When KRuO4 (I41/a) (+3% biaxial strain in the (110) plane) is calculated with SevenNet-0 (machine-learned potential), the atomic volume is 18.8 Å3/atom. In the lab, unstrained KRuO4 (I41/a) shows a volume of 17.03 Å³/atom (diffraction).

When NbSi$_{2}$Ti (R$\bar{3}$m) is calculated with SevenNet-l3i5 (machine-learned potential) (remark: doubtful: it relaxed to a cell whose proportions differ from the given one's by over 8%; without LO-TO splitting), the highest-frequency Γ mode without LO–TO splitting is 422 cm⁻¹.

We ran DFT-PBE on a two-dimensional crystal of BiInSe$_{3}$ (under an in-plane biaxial strain of -0.8%) (remark: doubtful) and found that its E$_{vac}$ − E$_{VBM}$ is 6.09 eV.

When Co$_{2}$CuNi (R3m) (biaxial ε$_{∥}$ = +0.8%, (10$\bar{1}$0) plane) is calculated with AM05, the net magnetization is 0.91 μB/atom.

When a two-dimensional crystal of GeS$_{4}$Sb$_{2}$ is calculated with PET-MAD-S 1.6 (machine-learned potential), the formation energy from the elements is -0.20 eV/atom.

When GaN$_{4}$ScY$_{2}$ (Cm) is calculated with DFT-PBEsol (remark: doubtful), the mean high-frequency relative permittivity is 9.600 and the isotropically averaged refractive index n(λ → ∞) is 3.098.

We ran DFT-PBEsol on ZrTiO4 (Cmmm) (+4.5% shear strain between [100] and [010]) (remark: doubtful) and found that its lowest zone-centre optic mode frequency (negative when imaginary) is -166.9 cm⁻¹.

When AlCHfNb (P$\bar{6}$m2) is calculated with SevenNet-l3i5 (machine-learned potential), the bulk modulus B$_{0}$ is 142 GPa.

When AsCaPRe$_{2}$ (P3m1) (P = 4 GPa) is calculated with DFT (LDA), the atomic volume is 17.8 Å3/atom.

We ran PET-OMat-S (machine-learned potential) on AlIn$_{2}$N$_{6}$Sc$_{3}$ (C2/m) and found that its atomic volume is 11.6 Å3/atom.

When C$_{3}$Hf$_{3}$N$_{4}$Nb$_{4}$ (Cm) (-0.5% uniaxial strain parallel to [010]) is calculated with DFT-PBEsol, the electronic DOS in a window of about ±0.4 eV centered on the Fermi energy is 0.335 states/eV per atom, the E$_{strain}$ is 0.391 meV per atom and the uniaxial normal stress (compression negative) is -2.139 GPa.

When YSi2 (P6/mmm) (+2% biaxial strain in the (0001) plane) is calculated with PET-OMAD-S (machine-learned potential), the atomic volume is 19.1 Å3/atom. Experiment gives unstrained YSi2 (P6/mmm) a volume of 17.71 Å³/atom (diffraction).

When wurtzite aluminum antimonide ((10$\bar{1}$0) in-plane biaxial strain of -2.25%, no out-of-plane cell relaxation) is calculated with DFT-PBEsol (remark: doubtful), the mean high-frequency relative permittivity is 11.44. Experiment gives unstrained AlSb (F-43m) an electronic permittivity of 10.24.

When CdHgTe2 (P3m1) (+1.8% shear strain between [11-20] and [1-100]) is calculated with DFT-PBEsol (remark: doubtful: so small a gap may close between the k-points), the calculated band gap E$_{g}$ is 0.02 eV.

We ran DFT-PBE on Al$_{6}$TiW (P4/mmm) ((001) in-plane biaxial strain of -2.4%, no out-of-plane cell relaxation) and found that its average nearest-neighbor distance is 2.636 angstrom, its minimum distance from Ti to its nearest neighbors is 2.636 angstrom and its maximum first-shell Ti–neighbour separation r$_{max}$ is 2.810 angstrom.

When BaCaCl$_{2}$F$_{2}$ (P4mm) is calculated with DFT (LDA), the elastic Debye temperature θ$_{D}$ is 314.1 K.

We ran DFT-PBE on C$_{3}$Nb$_{3}$NiRu$_{2}$ (Pmma) and found that its lattice constant a is 11.09 angstrom, its lattice parameter b is 2.956 angstrom and its c is 6.422 angstrom.

When Co$_{2}$HfSi$_{2}$ (I4/mmm) is calculated with DFT-PBE, the ρλ product along [001] is 8.271 10⁻¹⁶ Ω m².

When AlN$_{6}$Sc$_{3}$Y$_{2}$ (C2/m) is calculated with DFT (LDA) (remark: doubtful: the gap is so narrow that the bands may be crossed or inverted), the calculated direct band gap is 0.989 eV.

We ran DFT-PBE on a two-dimensional crystal of CaI$_{8}$Pb$_{3}$ (under an in-plane biaxial strain of +1.5%) and found that its electron affinity (EA) is 3.83 eV.

When NaAuCl2 (P4/mmm) is calculated with DFT-PBE, the average Fermi velocity is 3.544 10⁵ m/s.

We ran DFT-PBEsol on ordered Sn$_{0.5}$Si$_{0.5}$O$_{2}$ (Pc) (biaxial ε$_{∥}$ = +1%, (001) plane) and found that its m$_{e}$* is 0.61 m_e.

When Co3NiGeSi3 (R3) is calculated with DFT-PBE, the electronic DOS in a window of about ±0.2 eV centered on the Fermi energy is 0.407 states/eV per atom.

We ran DFT-PBE on Mo$_{3}$N$_{4}$Zr (P2/m) and found that its electronic DOS in a window of about ±0.2 eV centered on the Fermi energy is 0.456 states/eV per atom.

We ran DFT-PBE on PbSnO3 (I4/m) and found that its atomic volume is 18.3 Å3/atom. In the lab, PbSnO3 (Fd-3m) shows a volume of 15.39 Å³/atom (diffraction).

When GST-225 (Ge$_{2}$Sb$_{2}$Te$_{5}$) (P1) (ordering with P1 symmetry, 50% of pairs unlike) is calculated with PBEsol0 (remark: doubtful: it includes the strain energy of another functional's geometry), the energy relative to the Cm ordering is -8.460 meV per atom.

We ran DFT-PBEsol on GeO$_{4}$Ti (Cmmm) and found that its hole conductivity effective mass (directional harmonic mean) is 1.641 m_e.

When HfO$_{6}$SnSr$_{2}$ (C2/m) is calculated with MACE-MPA-0 (machine-learned potential) (remark: without LO-TO splitting), the highest-frequency Γ mode without LO–TO splitting is 734 cm⁻¹.

When yttrium orthoaluminate (YAlO$_{3}$) (R32) (uniaxial strain ∥ [1$\bar{1}$00]: +2.4%, transverse dimensions constant) is calculated with WC (remark: doubtful), the hole conductivity effective mass (directional harmonic mean) is 1.704 m_e.

When AlLa$_{2}$O$_{6}$Ru (I4/m) (-2.4% uniaxial strain parallel to [001]) is calculated with MACE-MPA-0 (machine-learned potential), the E$_{strain}$ is 5.020 meV per atom and the uniaxial normal stress (compression negative) is -5.799 GPa.

When ordered In$_{0.5}$Al$_{0.5}$Sb (P$\bar{4}$m2) is calculated with DFT-PBE, the atomic volume is 32.9 Å3/atom.

We ran DFT-HSE06 on GeTi (F$\bar{4}$3m) and found that its calculated band gap E$_{g}$ is 0.65 eV.